{"compound": "rhombohedral Ag1 Os1 S3", "space_group": "R3c", "method": "PBE", "E_form [eV per atom]": 0.06}
{"compound": "orthorhombic Cd1 Hg2 S3", "space_group": "Imm2", "method": "RPBE", "remark": "doubtful: the gap is so narrow that the bands may be inverted", "m_h* (harmonic average over directions) [m₀]": 0.091}
{"compound": "wurtzite CuI", "method": "GW (G₀W₀@PBEsol)", "computed minimum direct band gap [eV]": 2.006, "experimental value": "CuI (F-43m): band gap = 2.95 eV"}
{"compound": "In2 Se1 Te1", "system": "nanosheet, +1% biaxial strain in its plane", "method": "PBE", "remark": "doubtful", "electron affinity [eV]": 4.40}